DFT results

1. RbNa2Ag3P2 (R-3m): PET-OMAD-S (machine-learned potential) softest optical mode frequency at q = 0 (negative if unstable) 55.43 cm⁻¹
2. intermetallic MgAg₅ (P6̄2m, hexagonal): OFR2 density of states N(E) averaged over approximately EF ± 0.2 eV 0.279 states/eV per atom
3. rubidium potassium sodium phosphide (RbKNaP) (P6₃mc, hexagonal): SevenNet-l3i5 (machine-learned potential) bulk elastic modulus 17 GPa
4. Ir₂BaBAs (I4mm, tetragonal): DFT-HSE06 calculated Eg 0.00 eV
5. vanadium lead carbide (V₃PbC) (Cmcm, orthorhombic): DFT-PBEsol volume 14.0 Å³/atom
6. intermetallic Mg₂Cu (Fm3̄m, cubic): DFT (LDA) softest optical mode frequency at q = 0 (negative if unstable) 198.6 cm⁻¹
7. CdPO₂F (P2₁/m, monoclinic): vdW-DF2 (remark: doubtful) electron effective mass 1.41 m_e
8. lead cadmium selenide (PbCdSe₂) (P3m1, trigonal), pressurized to 4 GPa: TM directionally averaged hole effective mass (harmonic mean) 0.833 m_e
9. PbB₂ZrO₆ (R3̄, rhombohedral), pressurized to 8 GPa: DFT (LDA) volume 11.2 Å³/atom
10. Zr3Pd3Al2Ga (Ama2): OFR2 calculated Eg 0.00 eV
11. NiAgCuCa₂O₂S₂ (I4̄m2, tetragonal): PET-OMat-S (machine-learned potential) softest optical mode frequency at q = 0 (negative if unstable) -61.02 cm⁻¹
12. Y2NiPdAs2 (Pmc21), +1.6% uniaxial strain along [010]: DFT-PBEsol volume 18.6 Å³/atom
13. LaAu2Cd2 (I4/mmm): WC density of states N(E) averaged over approximately EF ± 0.2 eV 0.534 states/eV per atom
14. NaAgIn2Se4 (Aem2): PET-MAD-S 1.6 (machine-learned potential) VRH shear modulus G 8.34 GPa, E_VRH 23.25 GPa, highest phonon frequency at q = 0 for the cell used in the calculation 241.4 cm⁻¹, relative energy E_rel (reference: I4̄ ordering) 42.61 meV per atom, polycrystalline Poisson's ratio ν (Hill average) 0.394, longitudinal wave speed cL in a polycrystal 3.153 km s⁻¹
15. thallium sodium silver oxide (TlNa₂AgO₂) (I4/mmm, tetragonal): DFT-r2SCAN volume 16.8 Å³/atom
16. VO2 (I41/amd): BEEF-vdW volume 11.1 Å³/atom; vs experiment: VO2 (P21/c): volume = 9.84 Å³/atom (diffraction)
17. CaGeS₂O₈ (R3̄m, rhombohedral): DFT-r2SCAN heat of formation -1.76 eV atom⁻¹
18. LiO8 (Cm): DFT-r2SCAN volume 10.2 Å³/atom
19. Fe9Ge (C2/m), +2.4% uniaxial strain along [001]: DFT-PBEsol volume 11.3 Å³/atom
20. cesium mercury selenide (Cs₂HgSe₂) (C2/m, monoclinic), at the lattice parameters of Cs₂HgPo₂: mTASK (remark: doubtful: a control may not isolate what it is meant to, or may not be quite as described) electron effective mass 0.92 m_e
21. intermetallic Mn₂Mo₂Cr₃Ru (Pmmm, orthorhombic), pressurized to 6 GPa: BEEF-vdW (remark: doubtful) calculated Eg 0.00 eV
22. Sn₂In₄Ag₂Au₃Cu (Amm2, orthorhombic): PET-MAD-S 1.6 (machine-learned potential) bulk elastic modulus 72 GPa
23. scandium indium telluride (Sc₂InTe) (P6₃/mmc, hexagonal): PET-OMat-S (machine-learned potential) bulk elastic modulus 61 GPa
24. lead beryllium zinc telluride (PbBeZn₂Te₄) (P3m1, trigonal): r²SCAN+D3(BJ) calculated Eg (direct) 1.435 eV